Computed values

At the rev-vdW-DF2 level, CdI2-type ferrous chloride shows a volume of 20.3 Å³ per atom. Experimentally, FeCl2 (R-3m) has a volume of 21.91 Å³/atom (diffraction).
At the r2SCAN+SOC level, WMo3O12 (Pm) shows a theoretical smallest direct gap of 2.618 eV.
According to r2SCAN meta-GGA, t-hafnia (P = 2 GPa) has a theoretical band gap of 5.27 eV. As measured, HfO2 (amorphous) at ambient pressure has a band gap of 5.7 eV (electron energy loss spectroscopy).
According to rigid-ion Morse (force field), ordered Sn0.5Ge0.5O2 (Cmmm) has a volume of 10.6 Å³ per atom.
At the DFT-LDA level, ZrNiSi2 (zirconium nickel silicide) (Pmn2_1) (ε_biax = -1% in the (001) plane) shows a density of states within about 0.2 eV of the Fermi level of 0.296 states/eV per atom.
At the DFT (PBE) level, Co3Ge2SiTa3 (P-6) shows a volume of 13.9 Å³ per atom.
According to DFT (PBE), Y3Sc2AlN6 (yttrium scandium aluminum nitride) (P3m1) (29% unlike-species pairs, P3m1 ordering) has a volume of 12.6 Å³ per atom.
According to rSCAN, fct CoPt (FM state) has a magnetic moment of 1.21 μB per atom. In experiments on CoPt (P4/mmm), the net moment is 1.2 μB/atom.
At the MACE-MPA-0 (machine-learned potential) level, rutile (titanium dioxide) shows a shear modulus (Hill average) of 103.6 GPa, a Young's modulus (Hill average) of 264.8 GPa, an energy relative to the C2/m structure of 34.53 meV/atom and a Poisson's ratio (Hill average) of 0.278. When it is measured, the shear modulus is 112.44 GPa (rutile, single crystal, 298 K, Hill average from single-crystal constants, ultrasonic pulse), the Young's modulus is 283 GPa (rutile, ceramic) and the Poisson's ratio is 0.27 (rutile).
According to r2SCAN meta-GGA, CeAu4Si2 (cerium gold silicide) (Cmmm) (ε_biax = +3% in the (100) plane) has a magnetic moment of 0.14 μB per atom.
According to DFT (PBE), Mg3Pd3As4 (magnesium palladium arsenide) (P-43m) has a formation energy of -0.27 eV per atom.
At the r2SCAN meta-GGA level, V6PtPd (P4/mmm) (remark: doubtful: it includes the strain energy of another functional's geometry) shows a formation energy of -0.19 eV per atom.